Formula	Symmetry	System	expt.	Functional	Result
wurtzite ZnSe	-	-	band gap 2.8 eV (wurtzite, 0 K, direct)	DFT (LDA)	calculated widest gap near the Fermi level 1.284 eV; calculated gap between filled and empty levels 1.284 eV
Cd1 Te4 Zn3	R3m	-	-	DFT-HSE06	calculated widest gap near the Fermi level 1.827 eV; calculated gap between filled and empty levels 1.827 eV
β-Li3TaO4	C2/c	Pd substituting for Li (site 1 of 3), 1 in 12	undoped Li3TaO4 (C2/c): smallest direct gap 4.85 eV (diffuse reflectance)	HISS	calculated widest gap near the Fermi level 4.035 eV; calculated gap between filled and empty levels 4.035 eV; net spin moment of the cell 1 μB; largest spin moment on one atom 0.801 μB
Cu2 S3 Si1	Fdd2	S-site Te (TeS) (site 3 of 3), on 1 of 12 sublattice sites	undoped Cu2 S3 Si1 (Cc): band gap 2.56 eV (powder)	vdW-DF2	calculated widest gap near the Fermi level 0.978 eV; calculated gap between filled and empty levels 0.978 eV